First-principles data

DFT (r2SCAN) predicts that NiGaGe2O6 (R3, #146) has a computed band-gap energy of 0.0 eV.
MACE-MPA-0 (machine-learned potential) gives Sb2RuTiO6 (C2/m, #12) a lowest zone-center optical phonon frequency (negative if imaginary) of -259.4 cm⁻¹.
PET-MAD-S 1.6 (machine-learned potential) gives Ti5Al (Cmmm, #65) (ε_biax = +0.8% in the (001) plane) an E_strain of 0.895 meV per atom and a mean biaxial stress (tension positive) of 1.052 GPa.
r²SCAN+rVV10 gives PtGe2O4 (P2_1/c, #14) a photon energy at which the absorption coefficient reaches 10 μm⁻¹ of 2.426 eV, an optical reflectivity at a wavelength of 589 nm of 22.73 %, a n(589 nm) of 2.778, an extinction coefficient k at 589 nm of 0.329, a n(193 nm) of 2.280 and an extinction coefficient k at 193 nm of 1.320.
BEEF-vdW gives MnFe7 (I4/mmm, #139) (+5.4% shear, axes [100] and [001]) a mean density of states in a window of roughly ±0.2 eV centred on E_F of 0.864 states/eV per atom, a spin polarisation in the vicinity of the Fermi level of 37.22 % and a maximum local spin moment of 2.319 μB.
HISS+SOC predicts that CdS (P3m1) has a computed band-gap energy of 2.6 eV. Experimentally, CdS (P63mc) has a band gap of 2.42 eV (bulk).
r²SCAN+rVV10 predicts that InGa3P4 (P3m1) (-3% biaxial strain in the (10-10) plane) has an orientationally averaged effective hole mass (harmonic average) of 0.330 m₀, an E_strain of 23.14 meV per atom and a mean biaxial stress (tension positive) of -5.857 GPa.
DFT (r2SCAN) gives Hf3PbO (Cmcm, #63) (ε_biax = -3% in the (010) plane) a cell length a of 3.165 angstrom, a b-axis length of 12.05 angstrom, a c-axis lattice parameter of 9.249 angstrom, a D_calc of 14.29 g/cc, an average nearest-neighbor distance ⟨d_NN⟩ of 2.386 angstrom and a shortest Hf–X distance (X in the first shell) of 2.211 angstrom.
PBEsol+SOC gives CrTe2 (Pnnm, #58) (ε_biax = +0.5% in the (001) plane) (remark: not the ground state) a net magnetic moment μ of 0.0 μB/atom. In the lab, unstrained CrTe2 (P-3m1) shows a saturation moment per atom of 0.5667 μB.
HSE06+D3(BJ) gives C20H8S2 (P21/c) a mean atomic volume of 11 Å³ per atom. Experimentally, it has a volume of 10.75 Å³/atom (173 K, diffraction).
PET-OMat-S (machine-learned potential) gives Pb6S2SeTe3 (Pmmm, #47) (ε_biax = -1.5% in the (001) plane) a mean atomic volume of 31 Å³ per atom.
HISS predicts that HfV2SnS8 (P2/m, #10) has a computed band-gap energy of 0.0 eV.
r²SCAN+D3(BJ) gives Ti2SnPtS8 (P2/m, #10) (ε_biax = -1% in the (001) plane) a maximum first-shell bond length around tin of 2.557 angstrom and a lattice strain Δd/d_0 of the (001) planes of 0.861 %.
MACE-MPA-0 (machine-learned potential) predicts that Ni5Mn3 (I4/mmm) has a C44 of 127.0 GPa, a VRH Poisson's ratio of 0.352, a longitudinal sound velocity v_l (polycrystalline) of 5.378 km s⁻¹, a transverse wave speed c_T in a polycrystalline solid of 2.571 km s⁻¹ and a Debye temperature Θ_D from the average sound velocity of 375.9 K.
DFT (PBEsol) predicts that CsCrTe2 (R3m, #160) (ε_biax = -1% in the (0001) plane) has a mean atomic volume of 31 Å³ per atom.
DFT (PBEsol) gives ordered Ca0.2Sr0.8O (C2/m, #12) an orientationally averaged effective hole mass (harmonic average) of 0.808 m₀.
DFT (r2SCAN) gives AgCuAu2Sn2 (Immm, #71) a mean density of states in a window of roughly ±0.2 eV centred on E_F of 0.315 states/eV per atom.
PET-OMat-S (machine-learned potential) gives Ti2Pt6B (Fm-3m, #225) a lowest zone-center optical phonon frequency (negative if imaginary) of 27.99 cm⁻¹.
DFT (r2SCAN) gives ZrTiGe2Se2 (P4mm) a formation energy from the elements of -1.0 eV atom⁻¹.
DFT (r2SCAN) predicts that ScPt5Sb (P4/mmm, #123) has a mean atomic volume of 17 Å³ per atom.
hybrid DFT (HSE06) gives CdPb4Se5 (I4/mmm, #139) (ε_biax = +1% in the (110) plane) a computed direct gap E_g,dir of 1.138 eV, an orientationally averaged effective hole mass (harmonic average) of 0.222 m₀, an E_strain of 1.950 meV per atom and a mean biaxial stress (tension positive) of 1.056 GPa.
SevenNet-l3i5 (machine-learned potential) gives MnRhPd6 (P4/mmm, #123) a Hill-averaged shear modulus G_H of 59.51 GPa, a modulus of elasticity (Hill average) of 158.7 GPa, a C11 of 258.5 GPa, a C12 of 90.24 GPa, a C13 of 136.7 GPa and a C33 of 189.5 GPa.
BEEF-vdW gives MoSTe (P3m1, #156) (using the TiSTe cell parameters) a computed band-gap energy of 0.0 eV.
DFT (r2SCAN) predicts that Mn3N (P6_322, #182) (ε_biax = +0.8% in the (10-10) plane) has a net magnetic moment μ of 2.3 μB/atom.